According to r2SCAN, HfTl2Te3(10-2) (No. 11) has a surface energy γ of 0.14 J/m2.
At the r2SCAN level, cubic Laves phase Ir2Y shows an enthalpy of formation of -0.87 eV/atom. In the lab, Ir2Y (Fd-3m) shows a formation enthalpy of -178 kJ/mol (give or take 0.029, by direct-synthesis calorimetry).
At the r²SCAN+rVV10 level, SnAs2 (Pa-3) shows a net magnetization of 0.00 Bohr magnetons per atom.
At the r2SCAN level, CuHf3Si3 (No. 12) shows an enthalpy of formation of -0.77 eV/atom.
According to PBEsol, BeHf6Sb2 (No. 189) has a surface energy of the most stable facet and termination of 1.48 J/m2 and a work function of the most stable termination of the lowest-energy surface of 4.08 eV.
At the HSE06+D3 level, Ga2InAg3Te6 (No. 82) shows a net magnetization of 0.00 Bohr magnetons per atom.
At the HSE06 level, PrLaS3 (No. 62) (remark: 4f levels left out) shows a theoretical Eg of 1.66 eV.
According to HSEsol, LuCaNaF6 (No. 44) has an average volume per atom of 12.8 Å³/atom.
According to r²SCAN+rVV10, Sn4Ag3Se8 (No. 12) has an average volume per atom of 23.9 Å³/atom.
At the r²SCAN+rVV10 level, Cs2Pd2Sb (R-3m) shows a volumetric mass density of 4.81 g/cm3, a decomposition energy (negative if stable) of 65 meV/atom, an atomisation energy per atom of 3.02 eV/atom and a density of states at the Fermi level of 0.75 per eV per atom.
According to r²SCAN+rVV10, AgLaSb2(101) (No. 129) has a surface energy γ of 1.02 J/m2.
At the HSE06 level, Rb2KGdI6 (C2) shows a theoretical Eg of 4.20 eV.